{"formula": "monoclinic In2Na2S6Si", "sg": "Cc, #9", "xc": "DFT-HSE06", "formation energy [eV per atom]": -0.97}
{"formula": "rock-salt ytterbium monosulfide", "case": "based on the r2SCAN crystal structure", "xc": "HISS", "calculated band gap [eV]": 1.13, "expt.": "band gap = 1.3 eV"}
{"formula": "orthorhombic rhodium germanide", "sg": "Pnma, #62", "xc": "revPBE+D3", "formation energy [eV per atom]": -0.62, "expt.": "formation enthalpy = -110 kJ/mol (by direct synthesis calorimetry)"}
{"formula": "AlNTi2 MAX phase", "xc": "DFT-r2SCAN", "isotropic Poisson's ratio": 0.193, "elastic constant C11 [GPa]": 340, "elastic constant C12 [GPa]": 72.9, "elastic constant C13 [GPa]": 94.1, "expt.": "Poisson's ratio = 0.18 (MAX phase, hexagonal)"}
{"formula": "B2 TiRu", "sg": "Pm-3m", "xc": "r²SCAN+D4", "formation energy [eV per atom]": -0.84, "expt.": "formation enthalpy = -154 kJ/mol, or -0.798 eV per atom (by calorimetry)"}
{"formula": "cubic FeO4V2", "sg": "Fd-3m, #227", "xc": "B3LYP", "magnetic moment [μB per atom]": 1.14, "expt.": "saturation moment per atom = 0.151 μB (spinel)"}
{"formula": "NaCl-type thulium arsenide", "xc": "DFT-PBEsol", "lattice constant a [Å]": 5.657, "expt.": "a = 5.711 Å (NaCl type)"}
{"formula": "NaInSe2", "sg": "R-3m", "xc": "SCAN", "formation energy [eV per atom]": -0.96}
{"formula": "orthorhombic BiMg2O6V", "sg": "Pnma, #62", "xc": "RPBE", "electronic permittivity": 3.81}
{"formula": "cubic FeTi", "sg": "Pm-3m, #221", "xc": "DFT-PBEsol", "formation energy [eV per atom]": -0.45, "expt.": "formation enthalpy = -45 kJ/mol (298 K, solution calorimetry in liquid Al)"}
{"formula": "WB4", "sg": "P63/mmc", "xc": "HSEsol", "lattice constant a [Å]": 2.929, "lattice constant c [Å]": 10.896}
{"formula": "titanite-type CaO5Si2", "sg": "C2/c, #15", "xc": "RPBE", "elastic constant C33 [GPa]": 321, "elastic constant C44 [GPa]": 37.1, "elastic constant C66 [GPa]": 85.7}
{"formula": "chalcopyrite cadmium tin phosphide", "sg": "I-42d, #122", "case": "at the r2SCAN+rVV10 geometry", "xc": "mTASK", "calculated band gap [eV]": 1.59, "expt.": "band gap = 1.17 eV (chalcopyrite)"}
{"formula": "santarosaite (copper metaborate)", "xc": "HSE06+D3", "static dielectric constant": 5.7, "expt.": "static permittivity = 5.3 (tetragonal, ceramic, 293 K, terahertz time domain spectroscopy)"}
{"formula": "tetragonal scheelite bismuth vanadate", "xc": "vdW-DF3-opt2", "lattice constant a [Å]": 5.133, "lattice constant c [Å]": 11.657, "expt.": "a = 5.147, c = 11.722 Å (tetragonal scheelite type)"}
{"formula": "YGa", "sg": "Cmcm", "xc": "RPBE", "magnetic moment [μB per atom]": 0.00}
{"formula": "orthorhombic magnesium chromite", "sg": "Cmcm, #63", "xc": "BLYP", "remark": "in its own antiferromagnetic order", "magnetic moment [μB per atom]": 0.00}
{"formula": "bromellite (beryllium oxide)", "case": "based on the r2SCAN crystal structure", "xc": "r²SCAN0", "calculated least direct gap [eV]": 10.89, "expt.": "band gap = 10.6 eV"}
{"formula": "orthorhombic bismuth sulfide", "xc": "r²SCAN+D4", "elastic constant C33 [GPa]": 65.6, "elastic constant C44 [GPa]": 32.6, "elastic constant C66 [GPa]": 5.5}
{"formula": "Heusler GaMnRu2", "sg": "Fm-3m, #225", "xc": "revPBE", "lattice constant a [Å]": 6.017, "expt.": "a = 5.992 Å (L21, 298 K)"}
{"formula": "alpha-chromium", "xc": "DFT-r2SCAN", "isotropic shear modulus [GPa]": 122, "isotropic Young's modulus [GPa]": 266, "isotropic Poisson's ratio": 0.0877, "elastic constant C11 [GPa]": 305, "elastic constant C12 [GPa]": 9.1, "elastic constant C13 [GPa]": 9.1, "expt.": "shear modulus = 115.3 GPa (bcc), Young's modulus = 279 GPa (293 K), Poisson's ratio = 0.21 (polycrystal, 295 K), C11 = 350 GPa (bcc, single crystal, 298 K), C12 = 67.8 GPa (bcc, single crystal, 298 K, adiabatic)"}
{"formula": "orthorhombic CdCsTe3Tm", "sg": "Cmcm, #63", "xc": "optB86b-vdW", "volume [Å³ per atom]": 36.1, "expt.": "volume = 36.54 Å³/atom (293 K, diffraction)"}
{"formula": "orthorhombic bismuth niobate", "sg": "Pnna, #52", "xc": "DFT-r2SCAN", "remark": "of the electrons alone, at long wavelengths", "refractive index": 2.35, "birefringence": 0.0809}
{"formula": "half-Heusler BiGdPd", "xc": "revPBE", "spin moment of Gd [μB]": 6.96}